DFT results

GW (G0W0@PBE) predicts that LiBeAs (P4/nmm) (+1.5% biaxial strain in the (110) plane) has a computed direct band gap of 2.057 eV. optB88-vdW gives Co2GaAl (P4/mmm) (+1.6% biaxial strain in the (100) plane) (remark: without LO-TO splitting) an ω_max(Γ) of 334 1/cm. SevenNet-0 (machine-learned potential) predicts that LiRuN (P63mc) (+2.4% biaxial strain in the (0001) plane) has a lowest optical phonon frequency at Γ (imaginary shown as negative) of 35.21 1/cm. Measurements on Ir (Fm-3m) at ambient pressure find a volume of 14.15 Å³/atom (diffraction). PBEsol gives hcp iridium (No. 194) (10 GPa) a mean atomic volume of 13.8 A^3/atom. In experiments on unstrained LaCN2Cl (P21/m), the volume is 15.92 Å³/atom (diffraction). PBEsol predicts that monoclinic LaCN₂Cl (No. 11) ((001) biaxial strain, ε = +1.5%) has a mean atomic volume of 15.8 A^3/atom. GLLB-SC gives Mg4GeSiO8 (P3m1) (+1.6% uniaxial strain along [0001]) a computed direct band gap of 7.125 eV. HSEsol gives a two-dimensional (2D) nanosheet of MoSeTe (biaxial in-plane strain ε = +4.8%) (remark: doubtful) an ionization potential of 5.88 eV. MACE-MPA-0 (machine-learned potential) predicts that trigonal Cu₂PbGeO₄ (No. 164) has a heat of formation of -0.90 eV atom⁻¹. r²SCAN gives monoclinic SiSn (No. 8) a computed E_gap of 0.00 eV. MACE-MPA-0 (machine-learned potential) predicts that YScAl2O6 (I-42m) has a mean atomic volume of 9.9 A^3/atom. revPBE predicts that a two-dimensional (2D) nanosheet of tungsten(IV) sulfide (biaxial in-plane strain ε = -2%) has a computed E_gap of 1.92 eV. As measured, unstrained SiC (phase not stated) has an electron mass of 0.6 m_e. GFN1-xTB (tight binding) gives 2H-SiC (P63mc) (+0.75% shear strain between [1-100] and [0001]) an effective mass of electrons of 0.55 mₑ. PBEsol predicts that CSi13 (R3) has an elastic constant C13 of 49.01 GPa, an elastic constant C33 of 216.6 GPa, an elastic constant C44 of 61.76 GPa, a ν_VRH of 0.230, a Vickers hardness (empirical model) of 10.31 GPa and a polycrystalline longitudinal elastic wave velocity vl of 8.907 km/s. PBE gives trigonal MgZn₃O₄ (No. 156) ((10-10) biaxial strain, ε = -1.5%) a mean atomic volume of 12.2 A^3/atom. PBE+D3(BJ) gives Mo2Se3Te (Pmm2) (-1.5% biaxial strain in the (010) plane) a hole eff. mass (directional harmonic avg.) of 0.670 mₑ, a total energy per atom referenced to zero strain of 6.263 meV/atom and an average in-plane normal stress (+ tensile, − compressive) of -3.160 GPa. HSE06 predicts that rhombohedral Cr₂AlNbSe₆ (No. 146) ((0001) biaxial strain, ε = -0.75%) has a magnetic moment of 0.40 Bohr magnetons per atom.